First-principles data

KCuZrS3 (Cmcm, orthorhombic) | HSEsol | formation energy per atom -1.5 eV atom⁻¹
cadmium fluoride (P-3m1, trigonal) | HSE06 | calculated minimum vertical gap between the valence and conduction bands 5.33 eV [experiment: CdF2 (Fm-3m): smallest direct gap = 8.4 eV]